Calculated properties

crystal	symmetry	expt.	method	result
diamond cubic Si	No. 227	a = 5.43 Å (298 K)	RPBE	lattice constant a 5.502 Å
MoSi2-type CuHf₂	No. 139	a = 3.164, c = 11.153 Å (C11b)	optB88-vdW	lattice constant a 3.168 Å; lattice constant c 11.104 Å
spinel In₂HgS₄	-	a = 10.83 Å (spinel)	r2SCAN0	lattice constant a 10.871 Å
Au₃Tm	No. 59	a = 5.068, b = 6.03, c = 4.93 Å (diffraction, on the paper's own axes)	HSE06+D3	lattice constant a 4.882 Å; lattice constant b 5.949 Å; lattice constant c 5.014 Å
Li₂SO₄·H₂O	No. 4	a = 5.448, b = 4.834, c = 8.141 Å (single crystal, 90 K, single-crystal X-ray diffraction, on the paper's own axes)	r2SCAN0	lattice constant a 5.427 Å; lattice constant b 4.799 Å; lattice constant c 8.095 Å; cell angle β 107.22 degrees
body-centered cubic Nb	-	a = 3.301 Å (bcc, 298 K)	optB86b-vdW	lattice constant a 3.289 Å
forsterite (Mg2SiO4)	Pnma	a = 10.203, b = 5.982, c = 4.752 Å (295 K, diffraction, on the paper's own axes)	PBE+D3	lattice constant a 10.198 Å; lattice constant b 5.988 Å; lattice constant c 4.769 Å
CdSiO₃	No. 14	a = 6.946, b = 7.256, c = 15.07 Å (on the paper's own axes)	DFT (LDA)	lattice constant a 6.887 Å; lattice constant b 7.209 Å; lattice constant c 14.854 Å; cell angle β 94.79 degrees